Calculated properties

## AlAs3In6P4 (R3m), uniaxial strain ε = +0.5% along [0001]
PBEsol results
volume: 25.9 Å³/atom

## sodium bismuth sulfide (P4/mmm)
MACE-MPA-0 (machine-learned potential) results
volume: 23.4 Å³/atom

## AlTaO4 (Cmmm)
PET-OMAD-S (machine-learned potential) results
volume: 10.3 Å³/atom
experiment: AlTaO4 (C2/m): volume 11.73 Å³/atom (diffraction)

## AgIO6Sr2 (Fm-3m)
MACE-MPA-0 (machine-learned potential) results
volume: 14.8 Å³/atom

## trigonal tellurium (P3_221)
PBE+D3(BJ) results
volume: 32.0 Å³/atom
experiment: volume 33.99 Å³/atom (diffraction)

## AsLi2O6Sb (R3)
SCAN results
volume: 10.3 Å³/atom

## rocksalt sodium iodide
RPBE results
volume: 37.5 Å³/atom
experiment: volume 33.90 Å³/atom (diffraction)

## hcp palladium (P6_3/mmc)
GFN1-xTB (tight binding) results
volume: 15.9 Å³/atom
experiment: Pd (Fm-3m): volume 14.75 Å³/atom (diffraction)